{"compound": "Sc3As2Se", "space_group": "P6_3/mmc", "system": "uniaxial strain ∥ [0001]: -1.5%", "method": "r2SCAN meta-GGA", "a [Å]": 3.884, "c lattice constant [Å]": 18.86, "theoretical density [g/cm³]": 4.902, "average nearest-neighbor distance [Å]": 2.700, "shortest Se–X distance (X in the first shell) [Å]": 2.830, "distance from selenium to the furthest atom in its first coordination sphere [Å]": 2.830}
{"compound": "SmRuGe", "space_group": "P4/nmm", "method": "r2SCAN meta-GGA", "density of electronic states g(E) within roughly 0.2 eV on either side of the Fermi level [states/eV per atom]": 1.243, "spin polarisation of the electronic states near the Fermi level [%]": 78.62, "maximum local spin moment [Bohr magnetons]": 5.390}
{"compound": "Li2PbGeS3Se", "space_group": "Cc", "method": "HSE06 hybrid DFT", "theoretical density [g/cm³]": 4.452, "average nearest-neighbor distance [Å]": 2.370, "a [Å]": 9.305, "b-axis length [Å]": 9.388, "c lattice constant [Å]": 8.010, "lattice parameter β (conventional cell) [degrees]": 91.00}
{"compound": "Al6C3N2", "space_group": "R-3m", "system": "at 6 GPa", "lab value": "Al6C3N2 (R-3m) at ambient pressure: volume 11.08 Å³/atom (diffraction)", "method": "MACE-MPA-0 (machine-learned potential)", "atomic volume [Å³ per atom]": 11.2}
{"compound": "NbFeIrNi", "space_group": "Pmmm", "system": "under biaxial strain of -1.5% in the (001) plane", "method": "TPSS", "density of electronic states g(E) within roughly 0.2 eV on either side of the Fermi level [states/eV per atom]": 0.485, "mean carrier speed at the Fermi energy [10⁵ m/s]": 4.221, "spin polarisation of the electronic states near the Fermi level [%]": -51.60, "maximum local spin moment [Bohr magnetons]": 1.916}
{"compound": "SrMg2Hg6", "space_group": "Immm", "method": "MACE-MPA-0 (machine-learned potential)", "remark": "doubtful: it relaxed to a cell whose proportions differ from the given one's by over 8%", "atomic volume [Å³ per atom]": 25.5}
{"compound": "Hg3Zn3SSe5", "space_group": "P3m1", "method": "TASK", "calculated VBM–CBM gap [eV]": 0.68}
{"compound": "MoRu2Ni", "space_group": "P4/mmm", "method": "r2SCAN meta-GGA", "density of electronic states g(E) within roughly 0.2 eV on either side of the Fermi level [states/eV per atom]": 0.616, "mean carrier speed at the Fermi energy [10⁵ m/s]": 4.896}
{"compound": "Sc2Fe17", "space_group": "R-3m", "method": "DFT (PBEsol)", "theoretical density [g/cm³]": 7.638, "average nearest-neighbor distance [Å]": 2.382, "a [Å]": 8.050, "c lattice constant [Å]": 12.08, "mean distance d_avg of the 19 nearest atoms from the Sc site [Å]": 2.967}
{"compound": "Mo2VReTe8", "space_group": "Imm2", "system": "under biaxial strain of -2% in the (010) plane", "method": "rev-vdW-DF2", "atomic volume [Å³ per atom]": 24.4}
{"compound": "Pb5GeO8", "space_group": "P-1", "system": "under biaxial strain of +2% in the (001) plane", "method": "LAK", "remark": "doubtful", "orientationally averaged effective hole mass (harmonic average) [m_e]": 1.995}
{"compound": "In2B3N5", "space_group": "I-4m2", "method": "r2SCAN meta-GGA", "electron effective mass m* [m_e]": 0.23}